Pt3Hg2Se in I4/mmm by r2SCAN -> shear elastic modulus 17 GPa, Young modulus 46 GPa
CoGeO3 in C2/c by r2SCAN+U -> volume per atom 11.1 A^3/atom [lab value: volume 11.11 Å³/atom (diffraction)]
Fe9Si12B3O40NH8 in No. 1 by r2SCAN+U+rVV10 (remark: the magnetic order is undecided) -> magnetization M 0.49 μB per atom
pyrope (Al2Mg3Si3O12), gap: HSE06, wavelength: 589, thickness: 500 by r2SCAN with independent particles and HSE06's gap, where absorption reaches 1 per μm (remark: 0.65 eV above the gap) -> threshold energy hν for an absorption coefficient of 1 per micron 7.71 eV
In2ScNa3S6 in No. 12, (131) facet, against: water by HSE06, as a correction to r2SCAN -> ionization energy I from DFT-HSE06 6.04 eV, EA (HSE06) 3.16 eV
Mg3Zn11O14 in R3 by the study of doping limits (r2SCAN+rVV10, against HSE06's band edges) -> upper limit of the Fermi level under n-type doping, measured down from the CBM -0.01 eV, p-type pinning energy relative to the VBM 0.63 eV
Hf4Mg3SrO12 in No. 146 by r2SCAN -> magnetization M 0.00 μB per atom
MoSb2Te in No. 2 by r2SCAN -> magnetization M 0.00 μB per atom